## NiO [Fm-3m]
r2SCAN+U results
remark: without LO-TO splitting
top optical phonon: 395 cm⁻¹
observed: highest zone-centre phonon = 399 cm⁻¹ (at room temperature, by infrared reflectivity, on a single crystal)

## NH4LiBeF4 [Pna2_1]
DFT-r2SCAN results
remark: without LO-TO splitting
top optical phonon: 3444 cm⁻¹

## Al2SnO4F2 [Pnma]
DFT-r2SCAN results
remark: without LO-TO splitting
top optical phonon: 854 cm⁻¹

## HgP2 [P6_3/mmc]
r2SCAN+rVV10 results
remark: without LO-TO splitting
top optical phonon: 538 cm⁻¹

## YAgW2O8 [P2/c]
DFT-r2SCAN results
remark: without LO-TO splitting
top optical phonon: 900 cm⁻¹

## Sn3O4 [Pbam]
DFT-r2SCAN results
remark: without LO-TO splitting
top optical phonon: 625 cm⁻¹
observed: Sn3O4 (monoclinic, P21/c): highest zone-centre phonon = 700 cm⁻¹ (film, 295 K, Raman)

## monoclinic BaCO3 [P21/m]
DFT-r2SCAN results
remark: without LO-TO splitting
top optical phonon: 1441 cm⁻¹
observed: BaCO3 (Pnma): highest zone-centre phonon = 1520 cm⁻¹ (unpolarised Raman)

## Zr2Pt2InSb [I-42d]
DFT-r2SCAN results
remark: without LO-TO splitting
top optical phonon: 223 cm⁻¹

## Ga3AlO6 [P-1]
DFT-r2SCAN results
remark: without LO-TO splitting
top optical phonon: 781 cm⁻¹

## Ho2(C2O4)(HPO3)2·4H2O [P-1]
DFT-r2SCAN results
remark: without LO-TO splitting
top optical phonon: 3687 cm⁻¹

## KNiIO6 [P312]
DFT-r2SCAN results
remark: without LO-TO splitting
top optical phonon: 709 cm⁻¹

## MgMnSe2 [P-4m2]
r2SCAN+rVV10 results
remark: without LO-TO splitting
top optical phonon: 297 cm⁻¹

## KYSiS4 [P2_1]
DFT-r2SCAN results
remark: without LO-TO splitting
top optical phonon: 565 cm⁻¹

## FeGaTeO6 [P-31c]
r2SCAN+U results
remark: without LO-TO splitting
top optical phonon: 740 cm⁻¹

## La2HfN2S2 [I4/mmm]
DFT-r2SCAN results
remark: without LO-TO splitting
top optical phonon: 578 cm⁻¹

## SnTa2O6 [C2/m]
DFT-r2SCAN results
remark: has imaginary modes; without LO-TO splitting
top optical phonon: 820 cm⁻¹

## ZnCo2O4 [Fd-3m]
r2SCAN+U results
remark: without LO-TO splitting
top optical phonon: 730 cm⁻¹
observed: ZnCo2O4 (spinel, Fd-3m): highest zone-centre phonon = 686.31 cm⁻¹ (A1g, highest Raman mode, cation-disordered electrodeposited film, Raman spectroscopy)

## VO2 [C2/c]
r2SCAN+U results
remark: without LO-TO splitting
top optical phonon: 806 cm⁻¹
observed: VO2 (low-temperature phase, P21/c): highest zone-centre phonon = 710 cm⁻¹ (infrared-active, E perpendicular to a_m, infrared spectroscopy)

## Ba2NbSbO6 [Pmmn]
DFT-r2SCAN results
remark: has imaginary modes; without LO-TO splitting
top optical phonon: 802 cm⁻¹

## Ho3Ga5O12 garnet
DFT-r2SCAN results
remark: without LO-TO splitting
top optical phonon: 754 cm⁻¹

## SrInAsO [P6_3mc]
DFT-r2SCAN results
remark: without LO-TO splitting
top optical phonon: 559 cm⁻¹

## MnPdAs [P-62m]
DFT-r2SCAN results
remark: without LO-TO splitting
top optical phonon: 223 cm⁻¹

## CsCl-type RhZn
DFT-r2SCAN results
remark: without LO-TO splitting
top optical phonon: 228 cm⁻¹

## BaTa2O3(PO4)2 [R-3m]
DFT-r2SCAN results
remark: has imaginary modes; without LO-TO splitting
top optical phonon: 1196 cm⁻¹